When Sc2AsTe [R-3m] (+2% uniaxial strain along [11-20]) is calculated with r2SCAN meta-GGA, the volume per atom is 23 A^3/atom.
When monoclinic PdGeS₄ [P2/m] is calculated with rev-vdW-DF2, the volume per atom is 20 A^3/atom.
We ran SevenNet-0 (machine-learned potential) on CaNiSb2 [P4/nmm] and found that its volume per atom is 23 A^3/atom.
We ran DFT (PBEsol) on Rb3KIn4Bi4H4 [R3m] and found that its volume per atom is 31 A^3/atom.
When trigonal CrRbTeO₆ [P312] is calculated with vdW-DF2, the volume per atom is 17 A^3/atom.
When N [R-3c] (at 1 GPa) is calculated with rev-vdW-DF2 (remark: doubtful: the pseudopotential, basis or grid may have caused an error), the volume per atom is 17 A^3/atom.
When hexagonal AlCoU [P6̄2m] is calculated with DFT (PBEsol), the volume per atom is 16 A^3/atom.
When antifluorite Rb2O [Fm-3m] is calculated with DFT-LDA, the volume per atom is 24 A^3/atom. Experiment gives it a volume of 25.52 Å³/atom (diffraction).